DFT results

According to LDA, F8 Hg1 Sr3 [Pm-3m, #221] has a directionally averaged hole effective mass (harmonic mean) of 2.454 m_0, a polycrystalline shear modulus in the Voigt-Reuss-Hill approximation of 31.30 GPa, an E_Hill of 84.39 GPa, a max. Γ phonon freq. (computed cell) of 366.2 cm^-1, an enthalpy of mixing ΔH_mix from the Fm-3m end members SrF2 and HgF2 of 9.817 meV/atom and a Poisson's ratio (Voigt–Reuss–Hill average) of 0.348.

At the r2SCANh+SOC level, Bi2 Ca1 Mg2 N6 Zn1 [P1, #1] shows a calculated E_gap of 1.2 eV.

According to MACE-MPA-0 (machine-learned potential), Fe1 Mn1 Ni4 Pt3 [Imm2, #44] has a volume of 13 Å³/atom.

At the rVV10 level, Pd3 Se5 Te1 [P3m1, #156] shows a lowest optical phonon frequency at Γ (imaginary shown as negative) of 32.66 cm^-1.

At the r2SCAN+SOC level, Al1 La3 S6 [P3m1, #156] shows a volume of 25 Å³/atom.

At the PBEsol level, B2 Hf1 O6 Pb1 [R-3, #148] shows a volume of 12 Å³/atom.

At the N12-SX level, Ta2Mo2Se5Te3 [P3m1] shows a maximum local spin moment of 0.273 μB.

In experiments on Ag1 Ga1 Te2 (I-42d), the bulk modulus is 41.21 GPa (powder). At the PET-OMAD-S (machine-learned potential) level, Ag1 Ga1 Te2 [P-4m2, #115] shows a bulk elastic modulus of 47 GPa.

At the HSE06 level, Ba3 Bi1 Br1 Ca1 Te2 [Immm, #71] shows a ρ of 5.049 g cm⁻³, an avg. NN distance r_NN of 3.342 Å, a lattice parameter a of 6.832 Å, a lattice constant b of 6.993 Å, a cell parameter along the c axis of 13.72 Å and an average distance from Ba to its 6 nearest neighbors of 3.469 Å.

At the PBEsol level, CuCNTe [P63mc] (remark: without LO-TO splitting) shows a top zone-centre optical mode of 2175 cm^-1.

At the CHGNet 0.3.0 (machine-learned potential) level, BaSrCa2O2Te2 [P3m1] (+3.6% biaxial strain in the (0001) plane) shows a volume of 31 Å³/atom.

Experiment gives O4 Sn1 Sr2 (Cmce) at ambient pressure an optical gap of 4.6 eV (roughly, at an unstated temperature, by optical absorption). At the r2SCANh+SOC level, O4 Sn1 Sr2 [Cmce, #64] (under 2.5 GPa) shows a calculated smallest direct gap of 4.858 eV.

At the r2SCAN level, Cr1 Ti2 [Cmcm, #63] (under 2 GPa) (remark: without LO-TO splitting) shows a top zone-centre optical mode of 284 cm^-1.

At the r2SCAN level, Au1 La2 Li1 O2 Se2 [P-4m2, #115] shows an enthalpy of formation of -2.4 eV atom⁻¹.

At the r2SCAN level, Ga1 Li2 Mg2 O6 Tl1 [C2, #5] (+1.5% (001) biaxial strain, out-of-plane dimension fixed) shows a lowest optical phonon frequency at Γ (imaginary shown as negative) of 117.2 cm^-1, a mean electronic dielectric constant ε_∞ of 4.061 and a mean long-wavelength refractive index of 2.015.

At the HSE06 level, Cu1 In5 [P4/mmm, #123] shows a volume of 24 Å³/atom.

According to HSE06, VWSi2C4 [P3m1] (on the lattice of HfWSi2C4) has a mean density of states in a window of roughly ±0.2 eV centred on E_F of 0.283 states/eV per atom.

According to r2SCAN, N3 Sc2 Zr1 [Immm, #71] (uniaxially strained by -0.5% along [010]) has a lowest optical phonon frequency at Γ (imaginary shown as negative) of 211.6 cm^-1.

According to PET-MAD-S 1.6 (machine-learned potential), O1 Zn1 [P6_3mc, #186] (+1% (11-20) biaxial strain, out-of-plane dimension fixed) has a strain-induced change in total energy of 2.330 meV/atom and a half-trace of the in-plane stress tensor (compression negative) of 3.126 GPa.

At the rev-vdW-DF2 level, MoPt2 [I4/mmm] (remark: doubtful: the average over energy may be far from the value at the Fermi level itself, and can even change the other way) shows a mean density of states in a window of roughly ±0.2 eV centred on E_F of 0.771 states/eV per atom.

According to HSE06, Ba1 In1 Sr2 [I4/mmm, #139] has a bulk elastic modulus of 16 GPa.

According to r2SCAN, HfTi2N2 [Immm] (at 5 GPa) has a lowest optical phonon frequency at Γ (imaginary shown as negative) of 156.4 cm^-1.

According to LDA, Ag2 Rh1 Ti1 [I4/mmm, #139] (under 1.5 GPa) has a mean density of states in a window of roughly ±0.2 eV centred on E_F of 0.410 states/eV per atom and a Fermi velocity averaged over the Fermi surface of 4.144 10⁵ m/s.

At the r2SCAN level, KHS [P21/m] (-2.4% biaxial strain in the (001) plane) shows a strain-induced change in total energy of 3.828 meV/atom and a half-trace of the in-plane stress tensor (compression negative) of -1.177 GPa.